Simulation summary

When LiMnO2 [No. 2] (-4.5% equibiaxial strain in (001)) is calculated with hybrid DFT (HSE06), the maximum spin magnetic moment on a single atom is 3.672 Bohr magnetons. As measured, LiMnO2 (Pmmn) has an ordered moment of 3.69 μB (for Mn, at 11 K, by neutron diffraction, on a powder).
When epsilon-CoSi (-1% equibiaxial strain in (001)) is calculated with DFT-PBEsol (remark: without LO-TO splitting), the highest-frequency Γ mode without LO–TO splitting is 453 1/cm. Experimentally, unstrained CoSi (B20 cubic, P213) has a highest zone-centre phonon of 423.4 cm⁻¹ (single crystal, 40 K, inelastic neutron scattering).
We ran PBE+D3(BJ) on CuZnAlP2 [No. 47] (in the unit cell of CuZnAlAs2) and found that its DOS(EF) is 0.474 states/eV per atom.
When V4MoAs3 [I4/mcm] is calculated with DFT-PBE, the magnetic moment is 0.00 μ_B/atom.
We ran PBE+U on MgFeTi2O6 [No. 1] and found that its cell parameter a is 5.115 Å, its b is 5.116 Å and its cell parameter along the c axis is 5.550 Å.
When YGa2N3 [No. 15] is calculated with DFT (LDA), the hole effective mass mh* harmonically averaged over directions is 0.410 m₀.
We ran PBE+U on Gd2CuO4 [No. 14] and found that its volume is 13.3 Å3/atom. When Gd2CuO4 (I4/mmm) is measured, the volume is 12.85 Å³/atom (diffraction).
When ZnSnO3 [No. 161] ((0001) biaxial strain, ε∥ = -3.6%, ε⊥ = 0) is calculated with PW91, the average electron effective mass is 0.22 m₀.
When spinel MgRh2O4 [Fd-3m] (+1% biaxial strain in the (111) plane) is calculated with DFT-PBE, the calculated band gap is 1.07 eV.
We ran DFT-PBEsol on rock salt MnTe [No. 225] (remark: not the ground state) and found that its near-Fermi-level density of states (DOS, window half-width ≈ 0.2 eV) is 0.699 states/eV per atom, its Fermi-surface average of vF is 5.444 10⁵ m/s, its near-EF spin polarization is -31.55 % and its maximum spin magnetic moment on a single atom is 3.993 Bohr magnetons. Measurements on MnTe (NiAs type, P63/mmc) find an ordered moment of 5 μB (for Mn).
When LaScO3 [No. 156] is calculated with MACE-MPA-0 (machine-learned potential), the volume is 14.3 Å3/atom. Experiment gives LaScO3 (Pnma) a volume of 13.31 Å³/atom (diffraction).
We ran hybrid DFT (HSE06) on LaNaTa2O7 [No. 119] and found that its calculated direct band gap is 4.119 eV.